{"compound": "rhombohedral ordered TiNb₀.₅Ta₁.₅N₃", "space_group": "R3", "method": "vdW-DF-cx", "remark": "doubtful: it includes the strain energy of another functional's geometry", "E_f [eV atom⁻¹]": -1.33}
{"compound": "tetragonal CuPS₃", "space_group": "P4₂/mnm", "system": "at 2 GPa", "method": "HSE06", "atomic volume [Å³/atom]": 20.4}
{"compound": "hcp Ag", "space_group": "P63/mmc", "method": "BEEF-vdW", "ρλ perpendicular to the c-axis [10⁻¹⁶ Ω m²]": 8.741, "ρ0λ along c [10⁻¹⁶ Ω m²]": 9.078}
{"compound": "MoRu2Si", "space_group": "P4/mmm", "method": "PET-MAD-S 1.6 (machine-learned potential)", "remark": "without LO-TO splitting", "maximum zone-center phonon frequency (no LO-TO splitting) [cm⁻¹]": 357}
{"compound": "orthorhombic ordered Cd₀.₅Hg₀.₅Te", "space_group": "Pmc2₁", "method": "HSE06", "E_f [eV atom⁻¹]": -0.43}
{"compound": "monoclinic CsHS", "space_group": "P2₁/m", "method": "HSE12", "remark": "without LO-TO splitting", "maximum zone-center phonon frequency (no LO-TO splitting) [cm⁻¹]": 2706}
{"compound": "monoclinic SrMg₂In₃Pd₂", "space_group": "Cm", "method": "optB88-vdW", "remark": "doubtful: it includes the strain energy of another functional's geometry", "formation energy referenced to the Immm phases of SrMg₅Pd₂ and SrIn₅Pd₂ [meV atom⁻¹]": -70.03}
{"compound": "rhombohedral PtNi₃O₆", "space_group": "R3", "method": "AM05", "magnetic moment [μ_B/atom]": 0.00}
{"compound": "trigonal B₄N₃As", "space_group": "P3m1", "system": "+2.4% biaxial strain in the (0001) plane", "method": "v2-sregTM", "density of states within about 0.2 eV of the Fermi energy [states/eV per atom]": 0.113}
{"compound": "cubic NbO", "space_group": "Pm3̄m", "system": "-1% uniaxial strain along [111]", "method": "OFR2", "atomic volume [Å³/atom]": 12.3, "experiment": "unstrained NbO (Pm-3m): volume = 12.44 Å³/atom (diffraction)"}
{"compound": "tetragonal LuAg₂", "space_group": "I4/mmm", "method": "optB88-vdW", "atomic volume [Å³/atom]": 20.6}
{"compound": "hexagonal ordered ZrPtGa₀.₅Al₀.₅", "space_group": "P6̄m2", "method": "LAK", "calculated band gap [eV]": 0.00}